AuCuSnBi (space group No. 156)
functional: PET-OMat-S (machine-learned potential)
elastic constant C44: 18.16 GPa
Poisson's ratio (Hill average): 0.398
longitudinal speed of sound in a polycrystal: 2.910 km/s
transverse speed of sound in a polycrystal: 1.200 km/s
elastic Debye temperature: 142.3 K

CoNi2Si6 (space group No. 71), under biaxial strain of +3% in the (001) plane
functional: PET-OMat-S (machine-learned potential)
energy relative to the unstrained cell: 15.30 meV/atom
mean in-plane stress, positive in tension: 6.218 GPa

Cd4Zn2S5Te (space group No. 156)
functional: DFT-PBE
energy of formation: -0.63 eV per atom

ordered InAs0.5Sb0.5 (space group No. 160), uniaxial [1-100] strain of +2%, laterally clamped
functional: MACE-MPA-0 (machine-learned potential)
energy relative to the unstrained cell: 3.045 meV/atom
uniaxial stress, positive in tension: 1.457 GPa

Cd2SnGeO6 (space group No. 146)
functional: DFT-PBEsol
energy of formation: -1.46 eV per atom

cubic Laves phase ZrZn2
functional: DFT-PBE
remark: without LO-TO splitting
top optical phonon: 266 cm⁻¹

PbSc2ZrO6 (space group No. 123)
functional: DFT-PBEsol
density: 6.469 g/cm³
mean distance to the nearest neighbour: 2.126 Å
lattice constant a: 3.899 Å
lattice constant c: 8.176 Å
mean distance from the Pb site to its 4 nearest neighbours: 2.757 Å

PbO, nanosheet, under an in-plane biaxial strain of +1%
functional: DFT-r2SCAN
theoretical band gap: 2.95 eV

WPb2 (space group No. 180), under biaxial strain of +1% in the (0001) plane
functional: EAM (force field)
volume: 26.2 Å³ per atom

In2GaAlAs4 (space group No. 25), shear strain of +1.2% between the [100] and [001] directions
functional: DFT-PBE
energy relative to the unstrained cell: 0.467 meV/atom
shear stress: 0.475 GPa

NbSiO4 (space group No. 109)
functional: MACE-MPA-0 (machine-learned potential)
elastic constant C11: 355.7 GPa
elastic constant C12: 105.9 GPa
elastic constant C13: 170.0 GPa
elastic constant C33: 509.0 GPa
elastic constant C44: -88.61 GPa

ThCr2Si2-type BaCo2As2
functional: DFT-PBE
density: 6.722 g/cm³
mean distance to the nearest neighbour: 2.552 Å
lattice constant a: 3.984 Å
lattice constant c: 12.61 Å
mean distance from the Co site to its 4 nearest neighbours: 2.336 Å
measured: a = 3.954, c = 12.641 Å (ThCr2Si2-type body-centered tetragonal, 300 K, powder XRD)